Computed values

Formula & Symmetry & System & Functional & Calculated bandgap [eV] & experiment \\
\hline
InAlB2N4 & Pm & -0.75% uniaxial strain along [001] & HSE06 hybrid DFT & 3.57 & - \\
hexagonal V$_{2}$NbB$_{6}$ & P6/mmm & - & DFT (PBEsol) & 0.00 & - \\
trigonal ordered PtSe$_{1.5}$Te$_{0.5}$ & P3m1 & +2% uniaxial strain along [1-100], other dimensions held & DFT-LDA & 0.00 & - \\
tetragonal V$_{3}$HfP$_{2}$ & I4mm & -0.75% biaxial strain in the (110) plane & HISS & 0.00 & - \\
tetragonal In$_{2}$Ca$_{3}$O$_{6}$ & I4/mmm & - & HSE06 hybrid DFT & 2.37 & - \\
trigonal SnGe$_{4}$Si & P3m1 & - & HSE12 & 0.38 & - \\
orthorhombic Ni$_{3}$Rh$_{2}$ & Immm & -0.5% biaxial strain in the (100) plane & HSE06 hybrid DFT & 0.00 & - \\
rhombohedral ordered In$_{0.25}$Al$_{0.75}$Sb & R3m & on the lattice of GaAl3Sb4 & HISS & 1.57 & - \\
CuPt-ordered InAs$_{0.5}$Sb$_{0.5}$ & - & - & SG4 & 0.00 & InAs0.5Sb0.5 (alloy, zinc blende, F-43m): band gap 0.11 eV (film, 5 K, magneto-infrared transmission) \\
orthorhombic Lu$_{2}$PbO$_{4}$ & Cmcm & - & r2SCAN+rVV10 & 2.85 & - \\
Na4HgSb2 & R-3m & - & DD-r2SCANH & 1.59 & - \\
orthorhombic Mg$_{3}$PbSeTe$_{3}$ & Pmm2 & - & AM05 & 1.38 & - \\